Crystal  Symmetry  System  Functional  Remark  Result  experiment
B2 PdAl  Pm-3m  at 5 GPa  revPBE  -  electronic density of states near the Fermi level (within about 0.2 eV) 0.317 states/eV per atom; average band velocity magnitude at E_F 9.920 10⁵ m/s  -
Co2PtNi  Pmmm  -  PBE  -  electronic density of states near the Fermi level (within about 0.2 eV) 1.067 states/eV per atom; average band velocity magnitude at E_F 3.001 10⁵ m/s; spin polarisation near the Fermi level -70.17 %; largest atomic spin magnetic moment 1.767 μB  -
rhombohedral TaNbCSi  R3m, #160  -  r2SCAN  -  electronic density of states near the Fermi level (within about 0.2 eV) 0.636 states/eV per atom; average band velocity magnitude at E_F 5.129 10⁵ m/s  -
hexagonal Ga₂La  P6/mmm, #191  -  PBE  -  electronic density of states near the Fermi level (within about 0.2 eV) 0.541 states/eV per atom; average band velocity magnitude at E_F 4.603 10⁵ m/s  -
orthorhombic AgRe₂  Cmmm, #65  -  PBEsol  -  electronic density of states near the Fermi level (within about 0.2 eV) 0.892 states/eV per atom  -
rhombohedral ordered Ge₀.₅Si₁.₅C₃  R3m, #160  at 0.5 GPa  rev-vdW-DF2  doubtful  electronic density of states near the Fermi level (within about 0.2 eV) 0.172 states/eV per atom  -
orthorhombic AlGaNAs  Pmm2, #25  -  LDA  -  electronic density of states near the Fermi level (within about 0.2 eV) 0.167 states/eV per atom; average band velocity magnitude at E_F 4.672 10⁵ m/s  -
TiVGe4  F222  -  LDA  -  electronic density of states near the Fermi level (within about 0.2 eV) 0.409 states/eV per atom  -
trigonal NbTi₂CAs₂  P3m1, #156  -  revTPSS  -  electronic density of states near the Fermi level (within about 0.2 eV) 0.643 states/eV per atom  -
anti-CdI2-type Ag₂O  -  +4.5% biaxial strain in the (0001) plane, other dimensions held  PBEsol+SOC  -  electronic density of states near the Fermi level (within about 0.2 eV) 0.649 states/eV per atom; average band velocity magnitude at E_F 3.512 10⁵ m/s  -
CuPt-ordered InAs₀.₅Sb₀.₅  -  +0.8% biaxial strain in the (11-20) plane  LDA  doubtful  electronic density of states near the Fermi level (within about 0.2 eV) 0.030 states/eV per atom  -
Ge2SiC3  Cm  -  r2SCAN  -  electronic density of states near the Fermi level (within about 0.2 eV) 0.196 states/eV per atom  -
orthorhombic TiNbO₄  Cmmm, #65  -  PBE  -  electronic density of states near the Fermi level (within about 0.2 eV) 0.596 states/eV per atom  -
hexagonal NiTi  P6̄m2, #187  at 7.5 GPa  rSCAN  -  electronic density of states near the Fermi level (within about 0.2 eV) 1.188 states/eV per atom; average band velocity magnitude at E_F 2.491 10⁵ m/s  -
trigonal PbGe₃  P3m1, #156  on the lattice of SnGe3  r2SCAN+SOC  -  electronic density of states near the Fermi level (within about 0.2 eV) 0.127 states/eV per atom  -
B2 W₀.₅Mo₀.₅  Pm3̄m, #221  -  PBE  -  electronic density of states near the Fermi level (within about 0.2 eV) 0.535 states/eV per atom  -
rhombohedral MoReNa₂O₆  R3̄, #148  -  PBE  -  electronic density of states near the Fermi level (within about 0.2 eV) 0.276 states/eV per atom  -
rock-salt CrN  Fm-3m  -  LDA (VWN)  not the ground state  electronic density of states near the Fermi level (within about 0.2 eV) 1.310 states/eV per atom; average band velocity magnitude at E_F 2.244 10⁵ m/s; spin polarisation near the Fermi level 60.21 %; largest atomic spin magnetic moment 1.920 μB  ordered moment 2.4 μB (for Cr, in the orthorhombic phase below the Néel point, by neutron diffraction)
tetragonal NiPtIr₃Si₅  P4mm, #99  -  PBE  -  electronic density of states near the Fermi level (within about 0.2 eV) 0.523 states/eV per atom  -
orthorhombic AuCa₂Ge  Amm2, #38  -  PBEsol  -  electronic density of states near the Fermi level (within about 0.2 eV) 0.630 states/eV per atom; average band velocity magnitude at E_F 3.709 10⁵ m/s  -
trigonal Ag₄Li₂O₃  P3̄m1, #164  -  r2SCAN+D3(BJ)  -  electronic density of states near the Fermi level (within about 0.2 eV) 0.451 states/eV per atom  -
rhombohedral Sn₂LaBaO₆  R32, #155  -  LAK  -  electronic density of states near the Fermi level (within about 0.2 eV) 0.101 states/eV per atom  -
trigonal CuCoSbP  P3m1, #156  +2% biaxial strain in the (11-20) plane, other dimensions held  LDA  -  electronic density of states near the Fermi level (within about 0.2 eV) 0.531 states/eV per atom; average band velocity magnitude at E_F 5.012 10⁵ m/s; energy relative to the unstrained structure 9.884 meV/atom; mean biaxial stress (tension positive) 5.000 GPa  -
orthorhombic TaTiSiGe  Pmmm, #47  +2% biaxial strain in the (001) plane  LDA  -  electronic density of states near the Fermi level (within about 0.2 eV) 0.493 states/eV per atom  -